DFT results

compound  space group  functional  result  measured
orthorhombic Cs4O4C  Cmc2_1  hybrid DFT (HSE06)  calculated E_g^dir 2.65 eV  -
triclinic ReInO4F2  P1  hybrid DFT (HSE06)  calculated E_g^dir 4.47 eV  -
monoclinic U2Sr2O7  Pm  r2SCAN+U  calculated E_g^dir 1.39 eV  -
monoclinic CoNiCl4  P2/m  r2SCAN+U  calculated E_g^dir 2.72 eV  -
monoclinic Sn2K2S5  C2/c  hybrid DFT (HSE06)  calculated E_g^dir 2.58 eV  -
monoclinic BiPbO2F  P2_1/m  hybrid DFT (HSE06)  calculated E_g^dir 3.34 eV  -
rhombohedral ThOBr  R-3m  r2SCAN+rVV10  calculated E_g^dir 1.04 eV  -
tetragonal AuAgCs2Br6  I4/mmm  hybrid DFT (HSE06)  calculated E_g^dir 0.96 eV  -
monoclinic LuTaO4 (lutetium orthotantalate)  P2_1  hybrid DFT (HSE06)  calculated E_g^dir 5.02 eV; D_calc 10.02 g cm⁻³; energy above the convex hull of competing phases 64 meV/atom  LuTaO4 (phase not stated): density = 9.75 g/cm³
trigonal TiZr2S6  P-31m  hybrid DFT (HSE06)  calculated E_g^dir 1.96 eV  -
monoclinic VPS4  C2/m  r2SCAN+rVV10  calculated E_g^dir 0.56 eV  -
BaAl2Te4  P4/nbm  hybrid DFT (HSE06)  calculated E_g^dir 2.26 eV  -
tetragonal WCu2O4  I4_1/a  r2SCAN+U  calculated E_g^dir 2.94 eV  WCu2O4 (P1): band gap = 1.97 eV (powder, diffuse reflectance)
rhombohedral Pt2KS3  R-3m  hybrid DFT (HSE06)  calculated E_g^dir 2.08 eV  -
trigonal LaNa3P2  P-3m1  hybrid DFT (HSE06)  calculated E_g^dir 2.17 eV  -
BeMoN2  Pnnm  hybrid DFT (HSE06)  calculated E_g^dir 2.36 eV  -